We ran PBE on a neutral H interstitial in Cs2LiInBr6 [Fm-3m] (30-atom cell) and found that its largest shift of a host atom is 0.578 Å.
When the (11-20) surface of Ga2AlAsSb2 [P3m1] (8.6 Å film) is calculated with revPBE, the electron affinity is 3.64 eV.
When a neutral W interstitial in WMo3S3Se5 [P3m1] (36-atom cell, from the pure elements) is calculated with SevenNet-0+D3(BJ) (machine-learned potential) (remark: doubtful: the cells may differ in a second way, such as a distortion that only some of them made, so their differences needn't come from the stated change), the formation energy is 3.03 eV.
When Se4SnTa [P2/m, No. 10] is calculated with PBE+D3(BJ), the volume is 24.2 Å³ per atom.
When the (010) facet of Hg2Te3Zn [Imm2, No. 44] (film 13.8 angstroms in thickness) is calculated with PBEsol, the calculated band gap is 0.61 eV.
We ran PBEsol on the (001) facet of NiSSe [P21/c, No. 14] (film 5.7 angstroms in thickness) and found that its mean distance to the nearest neighbour is 2.269 Å, its distance between the film's outermost nuclei is 4.513 Å and its shortest distance between two atoms is 2.177 Å.
We ran r²SCAN on the (11-20) facet of AsSb [R3m, No. 160] (film 18.3 angstroms in thickness) and found that its surface energy is 0.59 J/m².
When GaInS3 [R3c, No. 161] is calculated with HSE06, the calculated band gap is 1.60 eV. As measured, GaInS3 (P61) has a band gap of 2.73 eV (imaging spectroscopic ellipsometry).
We ran GLLB-SC on S2TeZn3 [R3, No. 146] and found that its electron effective mass is 0.19 electron masses.
When the (11-20) facet of AsGa3PSb [P3m1, No. 156] (film 4.1 angstroms in thickness) is calculated with SevenNet-0 (machine-learned potential), the surface energy is 0.37 J/m².
When the (11-20) facet of ordered CdS0.5Se0.5 [R-3m, No. 166] (film 4.0 angstroms in thickness) is calculated with LDA, the ionization energy is 5.59 eV.
When the (11-20) facet of ordered Cd0.2Hg0.2Zn0.6S [R3m, No. 160] (film 5.9 angstroms in thickness) is calculated with PBEsol, the surface energy is 0.40 J/m².
We ran r²SCAN on PtSnZr [F-43m, No. 216] and found that its volume is 21.6 Å³ per atom.
When Sn4GeSeTe4 [R3m] is calculated with PBEsol, the lattice constant a is 4.338 Å and the lattice constant c is 53.66 Å.
When MoSSe [P-3m1, No. 164] (-3% biaxial strain in the (0001) plane, indexed on the ordered cell) is calculated with PBE+D3(BJ), the lattice constant a is 3.115 Å and the lattice constant c is 12.56 Å.
We ran PBEsol on the (010) facet of ordered Hf0.5Ti0.5S2 [Cmmm, No. 65] (film 8.4 angstroms in thickness) and found that its calculated band gap is 0.32 eV.